Q: What does r²SCAN give for tetragonal HfCrGa5 in No. 123?
A: The DOS at E<sub>F</sub> with SOC is 0.31 per eV per atom.

Q: What does r2SCAN+rVV10 give for RbIO2Cl2 in Cmcm?
A: The mean Rb Bader volume is 27.2 Å³, the mean I Bader volume is 18.9 Å³, the mean Cl Bader volume is 35.2 Å³ and the mean O Bader volume is 18.8 Å³.

Task: estimate the r²SCAN result for the nickel platinum antimonide Ni<sub>6</sub>Pt<sub>2</sub>Sb in P-1.
Answer: mean Ni Bader volume 10.7 Å³, mean Pt Bader volume 16.9 Å³ and mean Sb Bader volume 15.7 Å³

Task: estimate the r²SCAN result for monoclinic Y4GaAsS2 in No. 10.
Answer: elastic constant C<sub>46</sub> 19.8 GPa

Q: What does r2SCAN+rVV10 give for Cs3Sr2USe6 in C2/m?
A: The calculated bandgap is 1.4 eV.

Q: What does r²SCAN give for Ba6Ca6Mg(CO3)13 in R3?
A: The formation energy from the elements is -2.4 eV per atom.

Task: estimate the HSE result for GaV3O9 in C2/c.
Answer: calculated minimum vertical gap between the valence and conduction bands 4.00 eV and calculated fundamental gap including spin–orbit effects 3.95 eV

Task: estimate the r²SCAN result for Ti2Ni2Ga in P42/mnm.
Answer: occupation n_4p per Ga atom 2.7 and centroid of the occupied Ga 4p PDOS (E<sub>F</sub> = 0) -3.07 eV

Q: What does r²SCAN give for the Y-Ta-Al compound YTa<sub>2</sub>Al<sub>4</sub> in I4/mmm?
A: The mean atomic volume is 18 Å³/atom.

Q: What does r²SCAN give for the 151Eu Mössbauer resonance in europium ruthenium boride EuRuB<sub>4</sub> in Pbam?
A: The δ<sub>IS</sub> (Eu, rel. to EuF<sub>3</sub>) is -3.2 mm/s.

Task: estimate the r2SCAN+rVV10 result for C<sub>8</sub>H<sub>5</sub>Br<sub>2</sub>NO<sub>4</sub> in P2<sub>1</sub>/c.
Answer: mean atomic volume 12 Å³/atom

Q: What does r2SCAN+rVV10 give for AgIrCl6 in C2?
A: The mean Ag Bader volume is 16.3 Å³, the mean Ir Bader volume is 13.8 Å³ and the mean Cl Bader volume is 26.4 Å³.

Q: What does r2SCAN+rVV10 give for the bismuth antimonide BiSb in Imm2?
A: The unsigned quadrupole coupling constant (QCC) of Sb is 65.9 MHz and the highest pure quadrupole resonance frequency of antimony is 19.4 MHz.

Task: estimate the r²SCAN result for the palladium copper antimonide Pd<sub>4</sub>Cu<sub>3</sub>Sb<sub>2</sub> in C2/m.
Answer: plasma energy 5.30 eV, rms Fermi velocity ⟨v_F²⟩^(1/2) 6.50 ×10⁵ m/s, λ × ρ<sub>0</sub> 12.1 ×10⁻¹⁶ Ω m², lowest free-carrier plasma energy 4.56 eV, maximum plasma energy ħω_p 6.27 eV and ρλ product along the best axis 8.89 ×10⁻¹⁶ Ω m²

Task: estimate the r²SCAN result for the platinum beryllium silicide PtBeSi in Pnma.
Answer: PDOS(E<sub>F</sub>) of platinum 5d orbitals per eV per atom of Pt 0.13 and PDOS(E<sub>F</sub>) of silicon 3p orbitals per eV per atom of Si 0.12

Q: What does r²SCAN give for the yttrium gallium phosphide Y<sub>2</sub>GaP in Cmcm?
A: The absorptive part of the interband relative permittivity at 0.5 eV is 16, the absorptive part of the interband relative permittivity at 0.75 eV is 6.8, the absorptive part of the interband relative permittivity at 1 eV is 9.5, the absorptive part of the interband relative permittivity at 1.25 eV is 7.7, the absorptive part of the interband relative permittivity at 1.5 eV is 8.3 and the absorptive part of the interband relative permittivity at 2 eV is 13.

Q: What does r²SCAN give for LaTa2Fe9 in R-3m?
A: The minimum Fe–Fe interatomic distance is 2.39 angstrom, the nearest-neighbour Ta–Fe distance is 2.80 angstrom and the nearest-neighbour La–Fe distance is 2.87 angstrom.

Task: estimate the r²SCAN result for Rh<sub>2</sub>Cm<sub>2</sub>O<sub>7</sub> in Fd-3m.
Answer: mean Rh Bader volume 11.4 Å³, average QTAIM atomic volume of Cm 16.1 Å³ and mean O Bader volume 11.6 Å³

Q: What does r²SCAN give for the Ba-Ca-Pd compound BaCa<sub>2</sub>Pd<sub>2</sub> in C2/m?
A: The wavelength at the reflectance minimum is 400 nm and the reflectivity at the dip is 37 %.

Task: estimate the HSE result for CuMn(PO4)2 in P21/m.
Answer: calculated bandgap 0.5 eV

Q: What does r2SCAN+rVV10 give for orthorhombic RbCeZnS3 in No. 63?
A: The mean atomic volume is 27 Å³/atom.

Task: estimate the r²SCAN result for Ca3Fe4Ge4 in I-43m.
Answer: plasma energy 1.18 eV, rms Fermi velocity ⟨v_F²⟩^(1/2) 1.23 ×10⁵ m/s and λ × ρ<sub>0</sub> 48.6 ×10⁻¹⁶ Ω m²

Task: estimate the r2SCAN+rVV10 shifted to the HSE06 gap result for the niobium selenide Nb<sub>2</sub>Se<sub>9</sub> in C2/c.
Answer: calculated absorption threshold measured from the band-gap energy 0.09 eV, absorption threshold for vertical transitions at α = 10 μm⁻¹ 2.22 eV, absorption coefficient at 589 nm from direct transitions 6.9 per μm and theoretical maximum power conversion efficiency of a 0.5 μm thick solar cell from direct absorption 29.1 %

Q: What does r2SCAN+rVV10 give for the lanthanum scandium antimonide LaScSb in I4/mmm?
A: The PDOS(E<sub>F</sub>) of lanthanum 5d orbitals per eV per atom of La is 0.88, the PDOS(E<sub>F</sub>) of lanthanum 4f orbitals per eV per atom of La is 0.073, the PDOS(E<sub>F</sub>) of scandium 3d orbitals per eV per atom of Sc is 0.87, the PDOS(E<sub>F</sub>) of antimony 5s orbitals per eV per atom of Sb is 0.006 and the PDOS(E<sub>F</sub>) of antimony 5p orbitals per eV per atom of Sb is 0.056.

Measurements on RbCu2VS4 (Ama2) find a band gap of 1.45 eV (optical measurement).
Q: What does HSE give for the rubidium copper vanadium sulfide RbCu<sub>2</sub>VS<sub>4</sub> in Ama2?
A: The calculated minimum vertical gap between the valence and conduction bands is 2.22 eV and the calculated fundamental gap including spin–orbit effects is 2.14 eV.

Task: estimate the r²SCAN result for Cu7Ag in P4/mmm.
Answer: plasma energy 8.50 eV, rms Fermi velocity ⟨v_F²⟩^(1/2) 10.8 ×10⁵ m/s, λ × ρ<sub>0</sub> 7.61 ×10⁻¹⁶ Ω m², lowest free-carrier plasma energy 8.39 eV, maximum plasma energy ħω_p 8.55 eV and ρλ product along the best axis 7.52 ×10⁻¹⁶ Ω m²

Q: What does r²SCAN give for the Mn-Cu-Au-Ga compound MnCuAuGa in F-43m?
A: The mean atomic volume is 15 Å³/atom.

Q: What does r²SCAN give for CaLaCuSi3 in Fmmm (remark: metallic, and in good metals electrons carry most of the heat)?
A: The electron thermal conductivity k<sub>e</sub> at room temperature (WF law) is 16 W/(m K), the bulk modulus divided by modulus of rigidity is 1.37, the longitudinal speed of sound is 6.16 km/s, the transverse sound velocity is 3.74 km/s, the mean sound velocity v<sub>m</sub> is 4.14 km/s, the T<sub>Debye</sub> is 447 K and the κ<sub>ph</sub>,min is 1.0 W/(m K).

Q: What does r²SCAN give for the Sr-Pd-Cu-Sn compound SrPdCuSn<sub>2</sub> in I-4m2?
A: The ρ is 7.07 g/cm3.

Task: estimate the HSE result for the sodium cadmium scandium fluoride NaCdScF<sub>6</sub> in P4<sub>2</sub>nm.
Answer: calculated bandgap 7.5 eV

Task: estimate the r²SCAN result for the Hf-Ag-Au-Zn compound HfAgAuZn in F-43m.
Answer: absorptive part of the interband relative permittivity at 3 eV 13 and absorptive part of the interband relative permittivity at 5 eV 11

Task: estimate the r²SCAN result for the Hf-Zr-Pd compound HfZrPd in P4/mmm.
Answer: absorptive part of the interband relative permittivity at 3 eV 17 and absorptive part of the interband relative permittivity at 5 eV 11